Simulation summary

LDA (VWN) gives monoclinic Ti₃TaNb₂C₆ in #10 (remark: doubtful: it includes the strain energy of another functional's geometry) an energy of mixing from TiTaC2 and TiNbC2 in the P2/m structure of 0.616 meV/atom.

r2SCAN+rVV10 gives a two-dimensional (2D) nanosheet of orthorhombic Ge₂SSe in #26 (layer number N = 1) an electron affinity of 3.27 eV.

r2SCAN+D3(BJ) gives a two-dimensional (2D) nanosheet of monoclinic SnSSe in #11 (3 ML) an ionization energy of 6.32 eV.

PBE+D3(BJ) gives monoclinic InGaSSe in #8 a hole mass (harmonic mean over directions) of 0.240 m_e.

GGA-PBEsol predicts that monoclinic Y₉Sc₂InN₁₂ in #12 (remark: doubtful: it includes the strain energy of another functional's geometry) has an energy of formation of -1.71 eV/atom.

HSE06@PBE predicts that the (010) surface of orthorhombic Cd₃SSe₂ in #44 (film thickness 6.4 Å) has an ionization energy of 6.31 eV.

PBE+D3(BJ) gives the (100) surface of Al5P3As2 in Imm2 (3.9 Å film) an ionization energy of 5.75 eV.

PET-OMAD-S+D3(BJ) (machine-learned potential) predicts that tetragonal NbP (niobium phosphide) in #109 has a volume of 15.0 Å³/atom.

DFT-LDA predicts that a two-dimensional (2D) nanosheet of tetragonal MgPbO₂ in #99 (layer number N = 1) has a cleavage energy of 0.27 J/m2.

GGA-PBE gives the (111) surface of Fe3Ge in Pm-3m (8.4 Å film) a density of states within about 0.2 eV of the Fermi level of 0.675 states/eV per atom, a spin polarisation near the Fermi level of -51.81 % and a largest spin moment on one atom of 2.344 μB.

r²SCAN gives a two-dimensional (2D) nanosheet of monoclinic InSbSe₃ in #12 (2 ML) a work function of 5.49 eV.

PET-OMat-S (machine-learned potential) predicts that a neutral Sc vacancy (site 2 of 3) in Sc5InN6 in P2/m (24-atom cell, from the pure elements) has a defect formation energy of 9.16 eV.

GGA-PBE gives rhombohedral In₂GaAlSe₆ in #146 (remark: doubtful) a density of states within about 0.4 eV of the Fermi level of 0.024 states/eV per atom.

GGA-PBEsol gives the (10-10) surface of trigonal YSc₂N₃ in #164 (film thickness 11.3 Å) a surface energy of 3.12 J/m2.

r2SCAN+D4 gives a sheet of Bi3SbTe6 in Cm (1 layer) an ionization energy of 5.38 eV.

PBE0@PBE predicts that a two-dimensional (2D) nanosheet of monoclinic MgZnCl₄ in #12 (2 ML) has a computed band gap of 6.79 eV.

DFT-LDA predicts that the (110) surface of cubic HfPdAl in #216 (film thickness 4.3 Å) has a density of states within about 0.2 eV of the Fermi level of 1.248 states/eV per atom.

MEAM (force field) gives orthorhombic Si₃C in #31 a volume of 15.1 Å³/atom.

GGA-PBEsol predicts that the (010) surface of clinosafflorite (cobalt diarsenide) (film thickness 11.6 Å) has an ionization energy of 4.98 eV.

PET-OMAD-S (machine-learned potential) gives orthorhombic Pd₂GeSi in #31 (remark: without LO-TO splitting) a top optical phonon of 361 cm-1.

PBE+D3(BJ) gives an As dopant on a Se site (As_{Se}) in hexagonal In₂SeS in #187 (1 of 8 replaced) a lattice constant a of 3.975 Å, a lattice constant c of 16.20 Å, a mean distance from the doped site to its 3 nearest neighbours of 2.580 Å and a change in volume per atom of -0.250 %.

GGA-PBE predicts that half-Heusler yttrium platinum antimonide has a lattice constant a of 6.615 Å. Experiment gives it a = 6.532 Å (powder).

GGA-PBEsol gives orthorhombic Ni₂SiGe in #26 a density of states within about 0.2 eV of the Fermi level of 0.278 states/eV per atom.

GGA-PBE predicts that the (10-10) surface of trigonal WTiN₂ in #164 (film thickness 9.9 Å) has a density of states within about 0.2 eV of the Fermi level of 0.373 states/eV per atom.

DFT-LDA gives the (11-20) surface of trigonal In₃AsSb₂ in #156 (film thickness 4.5 Å) a computed smallest direct gap of 1.519 eV.

r2SCAN+rVV10 gives a neutral Se vacancy defect (Vac_{Se}) (site 4 of 7) in monoclinic W₂Mo₂SSe₇ in #6 (relative to the pure elements, supercell of 24 atoms) (remark: doubtful: it includes the strain energy of another functional's geometry) a defect formation energy of 3.22 eV.

PBE+D3(BJ) gives neutral Se on the Te site (Se_{Te}) (next to 2 Mo and 1 W) in monoclinic W₃MoSe₆Te₂ in #6 (24 atoms per supercell) a computed widest gap near the Fermi level of 0.775 eV and a computed gap between filled and empty levels of 0.775 eV.

r2SCAN+D3(BJ) predicts that a Bi dopant on a Te site (Bi_{Te}) (site 4 of 5) in monoclinic In₂Sb₂SeTe₅ in #8 (10% Bi substitution) has a density of states within about 0.4 eV of the Fermi level of 0.300 states/eV per atom.

LAK predicts that neutral W on the Ti site (W_{Ti}) in rhombohedral WTiC₂ in #166 (28 atoms per supercell) has a density of states within about 0.4 eV of the Fermi level of 0.323 states/eV per atom.

DFT-LDA gives ferroelectric lithium tantalate in #161 a computed band gap of 3.60 eV. In the lab, it shows a band gap of 4.6 eV.

MACE-MPA-0+D3(BJ) (machine-learned potential) predicts that cubic Al₄AsP₃ in #215 has a volume of 20.7 Å³/atom.

GGA-PBE gives the (10-10) surface of TiS in P63/mmc (5.6 Å film) a density of states within about 0.2 eV of the Fermi level of 0.647 states/eV per atom.